Computed values

Calculations on K2TlIn (F-43m) with PET-OMat-S (machine-learned potential) yield a shear modulus (VRH average) of 3.19 GPa, an E_Hill of 8.85 GPa, a stiffness matrix element C11 of 18.86 GPa, a stiffness matrix element C12 of 10.51 GPa, a stiffness matrix element C44 of 2.66 GPa and a ν_H of 0.389.
With DFT (PBEsol), we obtain for paraelectric lithium tantalate a shear modulus (VRH average) of 103.3 GPa, an E_Hill of 254.4 GPa, a stiffness matrix element C11 of 293.4 GPa, a stiffness matrix element C12 of 66.53 GPa and a stiffness matrix element C13 of 104.2 GPa. Measurements on LiTaO3 (R3c) find a Young's modulus of 200 GPa (approximate value). Measurements on LiTaO3 (trigonal, R3c) find a shear modulus of 92.02 GPa (298 K, Hill average of single-crystal elastic constants).
Calculations on Rb2ThF6 (rubidium thorium fluoride) (P-62m, #189) with DFT (PBEsol) yield a shear modulus (VRH average) of 19.15 GPa, an E_Hill of 50.34 GPa, a stiffness matrix element C11 of 67.68 GPa, a stiffness matrix element C12 of 34.68 GPa and a stiffness matrix element C13 of 21.64 GPa.
Calculations on Ag2TiWO6 (R3) with PET-OMAD-S (machine-learned potential) yield a shear modulus (VRH average) of 31.22 GPa, an E_Hill of 87.40 GPa, a stiffness matrix element C11 of 218.8 GPa, a stiffness matrix element C12 of 127.5 GPa, a stiffness matrix element C13 of 103.1 GPa and a stiffness matrix element C33 of 207.1 GPa.
Calculations on BaCa2As2 (barium calcium arsenide) (P-3m1, #164) with PET-OMat-S (machine-learned potential) yield a shear modulus (VRH average) of 21.29 GPa, an E_Hill of 53.18 GPa, a stiffness matrix element C11 of 64.22 GPa, a stiffness matrix element C12 of 27.67 GPa, a stiffness matrix element C13 of 21.53 GPa and a stiffness matrix element C33 of 51.23 GPa.
With AM05, we obtain for zinc-blende AlP (F-43m) a shear modulus (VRH average) of 46.03 GPa, an E_Hill of 116.9 GPa, a stiffness matrix element C11 of 126.2 GPa, a stiffness matrix element C12 of 63.84 GPa and a stiffness matrix element C44 of 59.74 GPa.
Calculations on ordered AlAs0.75Sb0.25 (Cm, #8) with SevenNet-l3i5+D3(BJ) (machine-learned potential) yield a shear modulus (VRH average) of 26.55 GPa, an E_Hill of 69.75 GPa, a ν_H of 0.314, an estimated Vickers hardness (empirical correlation) of 4.009 GPa, a polycrystalline longitudinal sound velocity of 5.034 km s⁻¹ and a speed of sound (shear waves, polycrystal) of 2.624 km s⁻¹.
With PET-OMat-S+D3(BJ) (machine-learned potential), we obtain for ordered In0.75Ga0.25Se (Cm, #8) a shear modulus (VRH average) of 15.04 GPa, an E_Hill of 38.28 GPa and a ν_H of 0.273.
With SevenNet-l3i5 (machine-learned potential), we obtain for ZrCoP (zirconium cobalt phosphide) (P-62m, #189) a shear modulus (VRH average) of 40.08 GPa, an E_Hill of 111.8 GPa, a stiffness matrix element C11 of 207.0 GPa, a stiffness matrix element C12 of 158.6 GPa, a stiffness matrix element C13 of 146.4 GPa and a stiffness matrix element C33 of 287.0 GPa.
Calculations on Ca3GeN (Pm-3m) with SevenNet-0 (machine-learned potential) yield a shear modulus (VRH average) of 38.27 GPa, an E_Hill of 93.09 GPa, a stiffness matrix element C11 of 107.8 GPa, a stiffness matrix element C12 of 28.12 GPa, a stiffness matrix element C44 of 37.27 GPa and a ν_H of 0.216.
With DFT (PBE), we obtain for marcasite-type ruthenium diantimonide a shear modulus (VRH average) of 77.84 GPa, an E_Hill of 190.8 GPa, a ν_H of 0.226, a polycrystalline longitudinal sound velocity of 5.018 km s⁻¹, a speed of sound (shear waves, polycrystal) of 2.986 km s⁻¹ and a Debye temperature Θ_D from the average sound velocity of 352.1 K. In the lab, it shows a Debye temperature of 359 K (single crystal, calorimetric, specific heat).
Calculations on the Mn-Fe compound MnFe3 (C2/m, #12) with MEAM (force field) yield a shear modulus (VRH average) of 44.60 GPa, an E_Hill of 122.3 GPa, a ν_H of 0.372, a polycrystalline longitudinal sound velocity of 5.310 km s⁻¹, a speed of sound (shear waves, polycrystal) of 2.400 km s⁻¹ and a Debye temperature Θ_D from the average sound velocity of 352.6 K.
With MACE-MPA-0 (machine-learned potential), we obtain for TaNb2C3 (Immm) a shear modulus (VRH average) of 193.4 GPa and an E_Hill of 490.2 GPa.
With DFT (PBE), we obtain for Ga2AlAs3 (gallium aluminum arsenide) (P3m1, #156) a shear modulus (VRH average) of 40.47 GPa, an E_Hill of 100.1 GPa, a stiffness matrix element C11 of 124.4 GPa, a stiffness matrix element C12 of 36.85 GPa and a stiffness matrix element C13 of 28.91 GPa.
With SevenNet-0 (machine-learned potential), we obtain for ordered CuGa0.5Al0.5O2 (P2/m, #10) a shear modulus (VRH average) of 57.46 GPa and an E_Hill of 154.3 GPa.
With SevenNet-0 (machine-learned potential), we obtain for Fe2Co2Ni (R3m) a shear modulus (VRH average) of 52.54 GPa, an E_Hill of 135.0 GPa, a stiffness matrix element C11 of 173.3 GPa, a stiffness matrix element C12 of 47.60 GPa, a stiffness matrix element C13 of 47.96 GPa and a stiffness matrix element C33 of 348.3 GPa.